Calculated properties

| formula | symmetry | method | volume [A^3/atom] | experiment |
|---|---|---|---|---|
| tetragonal Cu2YZn9 | I4_1/amd, tetragonal | GGA-PBEsol | 14.5 | - |
| orthorhombic ScTe2 | Immm, orthorhombic | r2SCAN+rVV10 | 27.1 | - |
| trigonal O72SbTa15Zn32 | P3, trigonal | r²SCAN | 10.9 | - |
| rhombohedral strontium stannate | R-3, rhombohedral | r²SCAN | 14.7 | SrSnO3 (Pnma): volume = 13.07 Å³/atom (diffraction) |
| monoclinic Er2GeO5 | C2/c, monoclinic | HSE06 | 14.5 | - |
| tetragonal AlCuSe4Zn2 | I-42m, tetragonal | r2SCAN+rVV10 | 21.9 | - |
| monoclinic GePdSb | P2_1/c, monoclinic | r2SCAN+rVV10 | 20.2 | - |
| orthorhombic Cs2F5Pr | Pnma, orthorhombic | r2SCAN+rVV10 | 20.9 | - |
| CuAu-ordered AlAs2Ga | - | r2SCAN+rVV10 | 22.6 | - |
| KTi6O12 | I4/m | r²SCAN | 12.1 | - |
| tetragonal AlRhSc | I4mm, tetragonal | r²SCAN | 16.5 | - |
| Th2S3-type titanium(III) oxide | - | r²SCAN | 9.0 | Ti2O3 (R-3c): volume = 10.53 Å³/atom (diffraction) |